Calculated properties

When KSrRhF<sub>6</sub> (space group P312) is calculated with hybrid DFT (HSE06), the E<sub>f</sub> is -2.82 eV per atom.

We ran r2SCAN-L on YAl<sub>2</sub>N<sub>3</sub> (space group Cmc2<sub>1</sub>) and found that its cell volume per atom is 12.4 Å³/atom.

We ran DFT (r2SCAN) on Ag<sub>3</sub>SeF (space group R3) and found that its cell volume per atom is 20.2 Å³/atom.

We ran hybrid DFT (HSE06) on ZrReSe<sub>3</sub>Te (space group P3m1) (at 4 GPa) and found that its calculated band gap is 0.00 eV.

We ran hybrid DFT (HSE06) on SrAlF<sub>6</sub> (space group Fm-3m) (+1.2% biaxial strain in the (001) plane) (remark: without LO-TO splitting) and found that its maximum zone-center phonon frequency (no LO-TO splitting) is 592 cm-1.

We ran M08-HX on pyrite-type MgO<sub>2</sub> and found that its calculated band gap is 9.75 eV. Measurements on MgO2 (Pa-3) find an optical gap of 4.41 eV (nanostructure, UV-Vis absorption).

When CoSi<sub>2</sub>N<sub>2</sub>S<sub>2</sub> (space group C2/m) (at 2 GPa) is calculated with PBEsol+DMFT, the largest paramagnetic-state d-shell local moment at long times is 1.088 Bohr magnetons and the highest instantaneous on-site magnetic moment of the d electrons is 1.427 Bohr magnetons.

When Mo2RhCo (space group Pmmm) (+2.4% uniaxial strain along [001]) is calculated with BLYP, the average DOS within approximately ±0.2 eV of the Fermi level is 0.686 states/eV per atom and the avg. Fermi velocity v<sub>F</sub> is 4.356 10⁵ m/s.